Simulation summary

Formula; Symmetry; System; Functional; Remark; Result; experiment
RuGa2; Fddd; at 9 GPa; PBEsol on HSE06 bands+SOC; -; "electron mobility at 300 K (mean over directions) 16.42 cm²/(V s); hole mobility at 300 K (mean over directions) 752.5 cm²/(V s)"; RuGa2 (Fddd): hole mobility = 129 cm²/(V s) (polycrystal, 95% dense, 1.1e+18 carriers per cm³, 300 K, Hall mobility, Hall effect)
tetragonal AlBAs₂; P4̄m2; -0.8% uniaxial strain along [001]; PBEsol on HSE06 bands+SOC; -; "electron mobility at 300 K (mean over directions) 293.4 cm²/(V s); electron mobility at 300 K (along the stress) 138.4 cm²/(V s); electron mobility at 300 K (across the stress, on average) 370.9 cm²/(V s); hole mobility at 300 K (mean over directions) 919.6 cm²/(V s); hole mobility at 300 K (across the stress, on average) 972.1 cm²/(V s)"; -
trigonal ZrSiC₂; P3m1; +2.4% biaxial strain in the (0001) plane; PBEsol on HSE06 bands+SOC; -; "electron mobility at 300 K (mean over directions) 600.7 cm²/(V s); electron mobility at 300 K (in the strained plane, on average) 887.1 cm²/(V s); electron mobility at 300 K (normal to the strained plane) 28.01 cm²/(V s); hole mobility at 300 K (mean over directions) 485.3 cm²/(V s); hole mobility at 300 K (in the strained plane, on average) 606.5 cm²/(V s); hole mobility at 300 K (normal to the strained plane) 243.0 cm²/(V s)"; -
orthorhombic AlB₂N₃; Imm2; +2% biaxial strain in the (010) plane; PBEsol on HSE06 bands+SOC; -; "electron mobility at 300 K (mean over directions) 596.8 cm²/(V s); electron mobility at 300 K (in the strained plane, on average) 602.8 cm²/(V s); electron mobility at 300 K (normal to the strained plane) 584.7 cm²/(V s); hole mobility at 300 K (mean over directions) 149.2 cm²/(V s); hole mobility at 300 K (in the strained plane, on average) 213.2 cm²/(V s); hole mobility at 300 K (normal to the strained plane) 21.26 cm²/(V s)"; -
cubic disodium sulfide; -; -; PBEsol on HSE06 bands+SOC; -; electron mobility at 300 K (mean over directions) 88.98 cm²/(V s); -
InAlSb2; P-4m2; at 2 GPa; PBEsol on HSE06 bands+SOC; -; "electron mobility at 300 K (mean over directions) 1284 cm²/(V s); electron mobility at 300 K (in the basal plane) 1184 cm²/(V s); electron mobility at 300 K (along c) 1484 cm²/(V s); hole mobility at 300 K (mean over directions) 755.7 cm²/(V s); hole mobility at 300 K (in the basal plane) 825.4 cm²/(V s); hole mobility at 300 K (along c) 616.1 cm²/(V s)"; In0.5Al0.5Sb (alloy, F-43m): hole mobility = 80 cm²/(V s) (298 K, p-type)
hexagonal GeSiC₂; P6̄m2; at 1.5 GPa; PBEsol on HSE06 bands+SOC; -; "electron mobility at 300 K (mean over directions) 187.8 cm²/(V s); electron mobility at 300 K (in the basal plane) 250.8 cm²/(V s); electron mobility at 300 K (along c) 61.85 cm²/(V s); hole mobility at 300 K (mean over directions) 61.47 cm²/(V s); hole mobility at 300 K (in the basal plane) 82.63 cm²/(V s); hole mobility at 300 K (along c) 19.15 cm²/(V s)"; -
cubic MgO (magnesium monoxide); Fm3̄m; +2.4% biaxial strain in the (110) plane; PBEsol on HSE06 bands+SOC; -; "electron mobility at 300 K (mean over directions) 266.8 cm²/(V s); electron mobility at 300 K (in the strained plane, on average) 270.3 cm²/(V s); electron mobility at 300 K (normal to the strained plane) 259.8 cm²/(V s)"; unstrained MgO (rocksalt, Fm-3m): electron mobility = 10 cm²/(V s) (300 K, Hall mobility)
GaAl3N4; P-43m; +1.5% biaxial strain in the (111) plane; PBEsol on HSE06 bands+SOC; -; "electron mobility at 300 K (mean over directions) 448.6 cm²/(V s); electron mobility at 300 K (in the strained plane, on average) 473.1 cm²/(V s); electron mobility at 300 K (normal to the strained plane) 399.7 cm²/(V s); hole mobility at 300 K (in the strained plane, on average) 16.59 cm²/(V s)"; Al0.75Ga0.25N (alloy, P63mc): electron mobility = 23.3 cm²/(V s) (film, 8.1e+18 carriers per cm³, n-type, Si-doped)
InS; Pnnm; -3.6% biaxial strain in the (100) plane; PBEsol on HSE06 bands+SOC; -; "electron mobility at 300 K (mean over directions) 58.65 cm²/(V s); electron mobility at 300 K (in the strained plane, on average) 78.27 cm²/(V s); electron mobility at 300 K (normal to the strained plane) 19.40 cm²/(V s); hole mobility at 300 K (mean over directions) 27.55 cm²/(V s); hole mobility at 300 K (in the strained plane, on average) 19.82 cm²/(V s); hole mobility at 300 K (normal to the strained plane) 43.01 cm²/(V s)"; unstrained InS (Pnnm): electron mobility = 50 cm²/(V s) (single crystal, 295 K, Hall mobility, Hall effect)
tetragonal MgZrN₂; I4₁/amd; -; PBEsol on HSE06 bands+SOC; -; "electron mobility at 300 K (mean over directions) 486.9 cm²/(V s); electron mobility at 300 K (in the basal plane) 662.8 cm²/(V s); electron mobility at 300 K (along c) 134.9 cm²/(V s); electron mobility at 300 K (in the strained plane, on average) 662.8 cm²/(V s); electron mobility at 300 K (normal to the strained plane) 134.9 cm²/(V s); hole mobility at 300 K (mean over directions) 154.4 cm²/(V s)"; -
tetragonal Al₂BP₂As; I4̄m2; -; PBEsol on HSE06 bands+SOC; -; "electron mobility at 300 K (mean over directions) 429.4 cm²/(V s); electron mobility at 300 K (in the basal plane) 598.3 cm²/(V s); electron mobility at 300 K (along c) 91.78 cm²/(V s); electron mobility at 300 K (in the strained plane, on average) 598.3 cm²/(V s); electron mobility at 300 K (normal to the strained plane) 91.78 cm²/(V s); hole mobility at 300 K (mean over directions) 428.9 cm²/(V s)"; -
cubic BaCaAuSb; F4̄3m; -; PBEsol on HSE06 bands+SOC; -; "electron mobility at 300 K (mean over directions) 352.6 cm²/(V s); hole mobility at 300 K (mean over directions) 121.4 cm²/(V s)"; -
tetragonal Al₂BP₃; I4̄m2; +2.25% shear strain between [110] and [001]; PBEsol on HSE06 bands+SOC; -; "electron mobility at 300 K (mean over directions) 483.8 cm²/(V s); hole mobility at 300 K (mean over directions) 300.3 cm²/(V s)"; -
hexagonal KGaSi; P6₃/mmc; -; PBEsol on HSE06 bands+SOC; -; "electron mobility at 300 K (mean over directions) 246.1 cm²/(V s); electron mobility at 300 K (in the basal plane) 312.6 cm²/(V s); electron mobility at 300 K (along c) 113.2 cm²/(V s); hole mobility at 300 K (mean over directions) 155.0 cm²/(V s); hole mobility at 300 K (in the basal plane) 228.0 cm²/(V s); hole mobility at 300 K (along c) 9.132 cm²/(V s)"; -
tetragonal SnSi₃; P4̄m2; -; PBEsol on HSE06 bands+SOC; doubtful; "electron mobility at 300 K (mean over directions) 1864 cm²/(V s); electron mobility at 300 K (in the basal plane) 1294 cm²/(V s); electron mobility at 300 K (along c) 3003 cm²/(V s); electron mobility at 300 K (along the stress) 1294 cm²/(V s); electron mobility at 300 K (across the stress, on average) 2149 cm²/(V s); hole mobility at 300 K (mean over directions) 3378 cm²/(V s)"; -